Simulation summary

Cs$_{2}$Ti$_{2}$S$_{9}$ (space group R3); r2SCAN+rVV10; pressure coefficient of the band gap dE_g/dP: -47.6 meV/GPa; calculated ∂E$_{g}$/∂(ln V): 0.85 eV; calculated rate of change of the minimum vertical gap with the natural logarithm of volume: 0.76 eV; bulk modulus: 17.9 GPa
RaNpO$_{3}$ (space group Imma); r2SCAN+U; mean Bader basin volume V$_{Bader}$ of Ra: 27.3 Å3; mean Bader basin volume V$_{Bader}$ of Np: 16.2 Å3; mean Bader basin volume V$_{Bader}$ of O: 15.0 Å3
Y$_{8}$SiTe$_{3}$Se$_{3}$ (space group R-3m); hybrid DFT (HSE06); calculated electronic band gap: 0.0 eV
Sr4LaY3Te8 (space group R-3m); r2SCAN+rVV10; product of resistivity and electron mean free path along the least favourable axis: 32.9 ×10⁻¹⁶ Ω m²
C$_{11}$H$_{4}$F$_{3}$NS (space group P-1); r2SCAN+rVV10; hole effective mass at 25° from the normal to the bc plane: 3.2 mₑ; m*$_{h}$ (∥ [1−1−1]): 4.7 mₑ; hole effective mass m$_{h}$* at 9° to the [01−1] axis: 12 mₑ
orthorhombic Mg6IrBi2 (space group Immm); r2SCAN+rVV10; formation energy from the elements: -0.3 eV per atom
C$_{6}$H$_{8}$Cu$_{2}$I$_{2}$N$_{2}$ (space group P-1); hybrid DFT (HSE06); calculated electronic band gap: 3.0 eV
C$_{13}$H$_{10}$Br$_{2}$N$_{2}$O (space group P2$_{1}$2$_{1}$2); r2SCAN+rVV10; DOS effective mass m$_{d}$* of the conduction band: 6.5 mₑ; effective density of states in the conduction band at room temperature: 4.2e+20 per cm³; ΔE to next CB: 0.00 eV; hole mass: 5.2 mₑ; m*$_{DOS}$,h: 4.4 mₑ; effective density of states for holes at room temperature: 2.3e+20 per cm³
C$_{8}$H$_{14}$Cl$_{2}$N$_{2}$O$_{2}$Pd (space group P-1); r2SCAN+rVV10; mean Bader basin volume V$_{Bader}$ of N: 11.5 Å3; mean Bader basin volume V$_{Bader}$ of H: 6.1 Å3; mean Bader basin volume V$_{Bader}$ of Pd: 19.5 Å3; mean Bader basin volume V$_{Bader}$ of C: 8.0 Å3; mean Bader basin volume V$_{Bader}$ of O: 14.2 Å3; mean Bader basin volume V$_{Bader}$ of Cl: 31.9 Å3
Nb12MoO33 (space group P1); DFT (r2SCAN); shortest Mo–O bond length: 1.76 Å; shortest Nb–O bond length: 1.78 Å
Zr$_{3}$Al (space group I4/mmm); DFT (r2SCAN); V/N: 21 Å³/atom; vs measured: Zr3Al (Pm-3m): volume = 21.18 Å³/atom (diffraction)
CaY$_{3}$Sb$_{4}$ (space group P2/c); r2SCAN+rVV10; calculated electronic band gap: 0.0 eV